DFT (LDA) run on PuCu2Si2(100) in I4/mmm, No. 139, slab thickness = 7.9 Å (remark: not the ground state) finished: computed band gap = 0.00 eV
DFT-HSE06 run on ScInAl(11-20) in P-6m2, No. 187, slab thickness = 7.0 Å finished: computed band gap = 0.00 eV
DFT-HSE06 run on A15 Nb3Ge finished: computed band gap = 0.00 eV [experiment: band gap = 0 eV (a metal, no gap)]
DFT-HSE06 run on Ga5Sb2AsSe3 in Pmm2, No. 25 finished: computed band gap = 0.95 eV
DFT-HSE06 run on MgScAu2, film, in (110) orientation,, ~9 Å thick finished: computed band gap = 0.00 eV
r2SCAN+rVV10 run on SiBiTe3 in P-31m finished: computed band gap = 0.96 eV [experiment: SiBiTe3 (R-3): band gap = 0.25 eV (infrared absorption edge)]
GW (G₀W₀@r2SCAN) run on BaTiO3(001) in P2_1/m, No. 11, slab thickness = 6.3 Å (remark: doubtful) finished: computed band gap = 6.29 eV [experiment: bulk BaTiO3 (perovskite, P4mm): band gap = 3.3 eV (approximate)]
DFT-HSE06 run on SrLa5In6(001) in Immm, No. 71, slab thickness = 8.3 Å finished: computed band gap = 0.00 eV
DFT-HSE06 run on CaYIr(110) in F-43m, No. 216, slab thickness = 7.1 Å (remark: doubtful: the gap is so narrow that the bands may be crossed or inverted) finished: computed band gap = 0.07 eV
DFT-HSE06 run on Ba2TaS2Se2(001) in I4/mmm, No. 139, slab thickness = 16.1 Å finished: computed band gap = 0.00 eV
DFT (LDA) run on Sr2Cu2CoO2S2 in I4/mmm, No. 139 finished: computed band gap = 0.00 eV
DFT-HSE06 run on Y6ZnSe5(010) in C2/m, No. 12, slab thickness = 12.1 Å finished: computed band gap = 0.00 eV